TaPdTe5 (Cmcm): calculated and measured properties

### Debye temperature
| source | value | notes |
|---|---|---|
| r2SCAN+rVV10 | 163 K | calculated |
| lab | 161.4 K | layered orthorhombic, calorimetric, specific heat |

### Band gap
| source | value | notes |
|---|---|---|
| r2SCAN+rVV10 | 0.00 eV | calculated |
| LDA | 0.00 eV | calculated |
| HSE06 | 0.00 eV | calculated |
| PBE | 0.00 eV | calculated |
| r2SCAN+D3(BJ) | 0.00 eV | calculated |
| HSE12 | 0.00 eV | calculated |
| rev-vdW-DF2 | 0.00 eV | calculated |
| HSE06+D3(BJ) | 0.00 eV | calculated |
| TASK | 0.00 eV | calculated |
| lab | 0 eV | layered orthorhombic, metallic, no gap |